First-principles data

Mg3Sb2 (space group C2/m) by HSE06 → computed E_gap 0.98 eV; vs expt.: Mg3Sb2 (hexagonal, P-3m1): band gap = 0.82 eV
Ba8O7 (space group R-3m) by optB86b-vdW → computed E_gap 0.00 eV
cubic dicalcium germanide (space group Fm-3m) by HSE06 → computed E_gap 1.03 eV
Sr4Sb2Se (space group Cc) by HSE06 → computed E_gap 1.74 eV
Zr5C3N2 (space group I4/mmm) by r2SCAN → computed E_gap 0.00 eV
orthorhombic Li2Cu5Zn5 (space group Pmm2) by r2SCAN → computed E_gap 0.00 eV
tetragonal InAlP2 (space group P-4m2) by r²SCAN+rVV10 → computed E_gap 1.85 eV; vs expt.: In0.5Al0.5P (zincblende random alloy, F-43m): smallest direct gap = 2.6 eV (film, low-temperature optical absorption)
orthorhombic In4As3P (space group Pmm2) by DD-r²SCANH with spin-orbit coupling → computed E_gap 0.61 eV
RbAuH3 (space group I4/mmm) by DD-r²SCANH with spin-orbit coupling → computed E_gap 3.43 eV
cubic zinc aluminum sulfide (space group Fd-3m) by r²SCAN+rVV10 → computed E_gap 2.87 eV; vs expt.: band gap = 3.5 eV (single crystal, 300 K, optical absorption edge)
tetragonal thallium gallium ditelluride (space group I4/mcm) by HSE06 → computed E_gap 0.90 eV; vs expt.: band gap = 0.84 eV (thermal gap from electrical transport)
monoclinic In2Ga2SnTe4 (space group C2) by HSE06 → computed E_gap 1.35 eV
triclinic FeOs2GaAlSi3 (space group P-1) by HSE06 → computed E_gap 0.99 eV
BaNbVO6 (space group Pmc21) by HSE06 → computed E_gap 3.01 eV
hexagonal Nb2BSe (space group P6_3/mmc) by PBEsol → computed E_gap 0.00 eV
rhombohedral La2CuFeO6 (space group R-3) by HSE06 → computed E_gap 1.48 eV